With DFT-LDA, we obtain for Al₈NAs₄Sb₃ [P3m1, #156] a ΔEf of -0.30 eV/atom.

With DFT (PBE), we obtain for fluorite-type platinum dialuminide [Fm3̄m, #225] a ΔEf of -0.90 eV/atom. When it is measured, the formation enthalpy is -252 kJ/mol (quoted from the de Boer and Pretorius compilations).

With PBE+D3(BJ), we obtain for mullite-type Bi₂Ga₂Al₂O₉ (remark: doubtful: it includes the strain energy of another functional's geometry) a ΔEf of -2.09 eV/atom.

With DFT-LDA, we obtain for Sr2TaSnO6 [P4/mmm] a ΔEf of -2.89 eV/atom.

With DFT (PBEsol), we obtain for ZrCoAuIn [P4mm, #99] (remark: doubtful: it includes the strain energy of another functional's geometry) a ΔEf of -0.28 eV/atom.

With MACE-MPA-0 (machine-learned potential), we obtain for SnGe₇ [P3m1, #156] a ΔEf of 0.03 eV/atom.

Calculations on 4H-zinc(II) selenide with DFT (PBEsol) yield a ΔEf of -0.66 eV/atom. As measured, ZnSe (F-43m) has a formation enthalpy of -163 kJ/mol.

With r2SCAN meta-GGA, we obtain for Sr₂TiSnO₆ [I4/m, #87] (remark: doubtful: it includes the strain energy of another functional's geometry) a ΔEf of -2.99 eV/atom.

With DFT-LDA, we obtain for Ga₂Al₃As₅ [R3m, #160] (remark: doubtful: it includes the strain energy of another functional's geometry) a ΔEf of -0.40 eV/atom.

Calculations on HfZr₃O₈ [P4/mmm, #123] with DFT (PBEsol) yield a ΔEf of -3.55 eV/atom.

With MACE-MPA-0 (machine-learned potential), we obtain for Cd₅S₂SeTe₂ [R3m, #160] a ΔEf of -0.54 eV/atom.

With DFT-LDA, we obtain for Ga₄PAs₃ [Amm2, #38] a ΔEf of -0.35 eV/atom.

With DFT-LDA, we obtain for AlGaAs₂ [Cm, #8] a ΔEf of -0.41 eV/atom.

Calculations on Ru2Cu3Al5 [P4/mmm] with r2SCAN meta-GGA yield a ΔEf of -0.47 eV/atom.

With DFT-LDA, we obtain for K₃B₂Ta₂NbO₁₂ [Amm2, #38] (remark: doubtful: it includes the strain energy of another functional's geometry) a ΔEf of -2.93 eV/atom.

Calculations on hexagonal barium zirconium selenide [P6₃/mmc, #194] with DFT (PBE) yield a ΔEf of -1.61 eV/atom.

With MACE-MPA-0 (machine-learned potential), we obtain for HfZrTaO₆ [P3̄m1, #164] (P3̄m1 ordering, 0% unlike pairs) a ΔEf of -3.24 eV/atom.

With r2SCAN meta-GGA, we obtain for W₃CrO₁₂ [Pmmm, #47] (remark: doubtful: it includes the strain energy of another functional's geometry) a ΔEf of -1.93 eV/atom.

With DFT-LDA, we obtain for HfWN₂ [P3̄m1, #164] (remark: doubtful: it includes the strain energy of another functional's geometry) a ΔEf of -1.20 eV/atom.

With DFT (PBE), we obtain for bismuth(III) phosphate [Cmmm, #65] a ΔEf of -1.26 eV/atom. In experiments on BiPO4 (monoclinic, P21/c), the formation enthalpy is -1173 kJ/mol.

With MACE-MPA-0 (machine-learned potential), we obtain for cesium hexachlorohafnate [Fm3̄m, #225] a ΔEf of -2.17 eV/atom.

With DFT (PBE), we obtain for ScFe₂P₂ [P4/nmm, #129] a ΔEf of -0.85 eV/atom.

Calculations on iron(II) telluride [P6₃/mmc, #194] with r2SCAN meta-GGA yield a ΔEf of 0.09 eV/atom.

Calculations on Pb₃SSeTe [P3m1, #156] with PET-MAD-S 1.6 (machine-learned potential) yield a ΔEf of -0.62 eV/atom.

With rev-vdW-DF2, we obtain for Sn₄C₃Ge [Amm2, #38] a ΔEf of 0.88 eV/atom.

Calculations on a nanosheet of gallium(II) telluride with PET-OMat-S (machine-learned potential) yield a ΔEf of -0.37 eV/atom.

With BLYP+D3, we obtain for Cu₂InAlTe₄ [I4̄, #82] a ΔEf of -0.33 eV/atom.

Calculations on Pt₂SSe₃ [P2₁/m, #11] with LAK (remark: doubtful: it includes the strain energy of another functional's geometry) yield a ΔEf of -0.42 eV/atom.

Calculations on Y₃Sc₂InAs₆ [P3m1, #156] with PET-OMAD-S (machine-learned potential) yield a ΔEf of -1.22 eV/atom.

Calculations on Li₂PbNb₂O₇ [I4/mmm, #139] with DFT (PBE) yield a ΔEf of -2.32 eV/atom.

With revPBE, we obtain for CaZrO₂S [P4/mmm, #123] (remark: doubtful: it includes the strain energy of another functional's geometry) a ΔEf of -2.50 eV/atom.

Calculations on Sn₂Ge₃Pb₇ [P3m1, #156] with rSCAN yield a ΔEf of 0.23 eV/atom.